Simulation summary

Ga2Al3N5 (gallium aluminum nitride) in I4/mmm by hybrid DFT (HSE06) => theoretical VBM–CBM gap 3.43 eV; vs observed: Al0.6Ga0.4N (alloy, wurtzite, P63mc): band gap = 4.72 eV (film, 295 K, optical transmission)
Fe3Ge in Fm-3m by DFT (r2SCAN) => density of states N(E) averaged over approximately E_F ± 0.2 eV 0.672 states/eV per atom, mean Fermi velocity ⟨v_F⟩ 4.213 10⁵ m/s, spin polarisation near the Fermi level -40.26 %, highest spin moment of any atom 2.621 μ_B; vs observed: Fe3Ge (Pm-3m): ordered moment = 2.2 μB (for Fe, magnetization and Mossbauer spectroscopy)
CdMg2ZnS4 (cadmium magnesium zinc sulfide) in P3m1, P3m1 order with 10% unlike pairs by SCAN+rVV10 (remark: doubtful: it includes the strain energy of another functional's geometry) => E_f -1.27 eV atom⁻¹
MgNa4Se6Si2 in C2, -2% uniaxial strain along [100] by hybrid DFT (HSE06) => theoretical VBM–CBM gap 3.74 eV; vs observed: unstrained MgNa4Se6Si2 (monoclinic, C2): band gap = 2.85 eV
CuGe2P3 in Imm2 by DFT (r2SCAN) => mean atomic volume 19.1 Å³/atom
Ag2GeHgS4 in I-42m by DFT (PBEsol) => C44 23.48 GPa, ν_H 0.381, longitudinal sound velocity v_l (polycrystalline) 3.957 km s⁻¹, shear sound speed (polycrystalline) 1.738 km s⁻¹, Debye temperature (elastic) 206.8 K
Pd6Cd in R-3, on the lattice of Pd6In by HISS => theoretical VBM–CBM gap 0.00 eV
intermetallic Mg4CuGa in I422, +2.4% biaxial strain in the (110) plane, other dimensions held by vdW-DF-cx => theoretical VBM–CBM gap 0.00 eV
Heusler Co2MnSn, +3% uniaxial strain along [110] by DFT (r2SCAN) => density of states N(E) averaged over approximately E_F ± 0.2 eV 0.476 states/eV per atom, mean Fermi velocity ⟨v_F⟩ 4.560 10⁵ m/s, spin polarisation near the Fermi level 7.97 %, highest spin moment of any atom 3.491 μ_B, orbital moment m_orb of the most strongly magnetic element 0.020 μ_B, ΔE vs. the undeformed cell 8.557 meV/atom; vs observed: unstrained Co2MnSn (L2_1, Fm-3m): ordered moment = 3.6 μB (for Mn)
intermetallic CoNiCu3 in Imm2, at 20 GPa by DFT (r2SCAN) => density of states N(E) averaged over approximately E_F ± 0.2 eV 0.520 states/eV per atom, spin polarisation near the Fermi level -40.22 %, highest spin moment of any atom 1.904 μ_B
IrHgO4 (iridium mercury oxide) in P2/m by DFT (PBEsol) (remark: without LO-TO splitting) => highest phonon wavenumber at q = 0 (without LO–TO splitting) 609 cm⁻¹
HfSn2TiS8 (hafnium tin titanium sulfide) in C2/m, +3.6% biaxial strain in the (001) plane by hybrid DFT (HSE06) => lattice constant a 12.89 angstrom, lattice parameter b 7.587 angstrom, c lattice constant 7.126 angstrom, ρ_calc 4.177 g cm⁻³, mean nearest-neighbour (NN) spacing 2.507 angstrom, shortest Ti–neighbor distance in the first coordination shell 2.450 angstrom
2H-LiTaS2 in P63/mmc, -1.5% uniaxial strain along [1-100], other dimensions held by HSE06@PBE => theoretical E_g^dir 2.067 eV
TaW2C2 in R-3m by MACE-MPA-0 (machine-learned potential) => arithmetic mean of the Voigt and Reuss shear moduli 143.8 GPa, Hill-averaged Young's modulus 378.2 GPa, C11 509.4 GPa, C12 213.0 GPa, C13 272.8 GPa, C33 545.6 GPa
NbReS3Se in P3m1 by hybrid DFT (HSE06) => net spin moment 0.17 Bohr magnetons per atom
WTiIr2O8 (tungsten titanium iridium oxide) in Cmm2, -1% biaxial strain in the (100) plane by PET-OMat-S (machine-learned potential) => ΔE vs. the undeformed cell 3.887 meV/atom, average in-plane normal stress (+ tensile, − compressive) -5.623 GPa